Simulation summary

formula	symmetry	case	observed	method	remark	result
TlYW2O8	C2/c	-	-	HSE	-	computed band gap 4.06 eV
Lu3Al3V2O12	Ia-3d	-	-	r²SCAN	-	bulk modulus 187 GPa
CaMnPt6Al2	I4/mmm	elements: metals	-	r²SCAN	-	energy of the cheapest swap of two unlike atoms -0.40 eV
SmRu2Si2	P21/m	-	-	r²SCAN	-	shear modulus 66 GPa; Young's modulus 175 GPa
Ag2CdGeTe3Se	Cm	-	-	r2SCAN+rVV10	-	density 5.94 g/cm³; energy above competing phases 26 meV/atom; cohesive energy 2.93 eV/atom
CsKO	P213	-	-	r2SCAN+rVV10	-	bulk modulus 23 GPa
Co2HfSi	P63/mmc	-	-	r²SCAN	-	energy of the cheapest swap of two unlike atoms 1.80 eV
Li4Ca3Si2N6	C2/c	-	-	r²SCAN	-	shear modulus 83 GPa; Young's modulus 195 GPa
GeS	R3m	-	GeS (Pnma): band gap = 1.6 eV	HSE	-	computed band gap 0.62 eV
BiSbO3	Pnma	-	-	r2SCAN+D4	with spin-orbit coupling	energy above competing phases 62 meV/atom
GdAs31Te16Se32	Cm	-	-	r2SCAN+rVV10	-	bulk modulus 26 GPa
Sr3ZnTe4	P-421c	-	-	HSE	-	formation energy -1.47 eV/atom
CoIr2Zn	Fm-3m	-	-	r²SCAN	-	formation energy -0.01 eV/atom
K2Ba3Hf2O5ClF5	P4/nmm	-	-	r2SCAN+rVV10	-	formation energy -3.66 eV/atom
protactinium oxytribromide (60-1)	C2/m	-	-	r2SCAN+rVV10	-	surface energy 0.11 J/m2
Lu6Pt14Cu7Be	P-1	-	-	r²SCAN	-	net magnetic moment 0.00 μB/atom
niobium sesquioxide	R-3c	-	-	r²SCAN	-	volume 11.6 Å³/atom
FeRu3Al4	Im-3m	-	-	r²SCAN	-	formation energy -0.62 eV/atom
Re3Co	Pmmn	-	-	r²SCAN	the magnetic order is undecided	largest atomic moment 0.70 μB; magnetisation 0.11 T; size of the spin polarisation at Fermi level 31 %; lead of parallel spins over the best other order 0.0 meV per magnetic atom
cesium hexafluorotantalate(V)	R-3	-	-	r²SCAN	-	net magnetic moment 0.00 μB/atom
CaCdIn4Se4S4 (100)	F-43m	-	-	r2SCAN+rVV10	-	surface energy 0.45 J/m2
CsMnN2	Fd-3m	-	-	r²SCAN	the magnetic order is undecided	largest atomic moment 0.50 μB; magnetisation 0.00 T; size of the spin polarisation at Fermi level 0.00 %; lead of parallel spins over the best other order -2 meV per magnetic atom
CaAs (10-12)	P-62m	-	-	r²SCAN	-	surface energy 0.91 J/m2
BGSe	Pc	-	volume = 26.01 Å³/atom (93 K, diffraction)	r2SCAN+rVV10	-	volume 26.2 Å³/atom
indium(I) chloride	F-43m	-	-	HSE	-	computed least direct gap 3.06 eV; computed band gap with spin-orbit coupling 2.92 eV
Fe5Al6	Immm	-	-	r²SCAN	-	shear modulus 79 GPa; Young's modulus 198 GPa
TiMnAl	P4122	-	-	r²SCAN	-	largest atomic moment 3.07 μB; magnetisation 0.11 T; size of the spin polarisation at Fermi level 11 %
Nb5V7O30	P2	(010) surface	-	r2SCAN+rVV10	-	semilocal ionisation energy 8.93 eV; semilocal electron affinity 7.06 eV
CuHgBeGaTe4	I-4	-	-	HSE06 with spin-orbit coupling	-	excess of the least direct gap over the band gap by HSE06 with spin-orbit coupling 0.00 eV; narrowing of HSE06's band gap by spin-orbit coupling 0.27 eV
NaTiS4	C2/c	-	-	r2SCAN+rVV10	-	formation energy -1.01 eV/atom
NaSc3O5	C2/m	-	-	r2SCAN+rVV10	-	volume 12.7 Å³/atom
Hf3V2Si3 (21-30)	P63/mcm	-	-	r²SCAN	-	work function 4.03 eV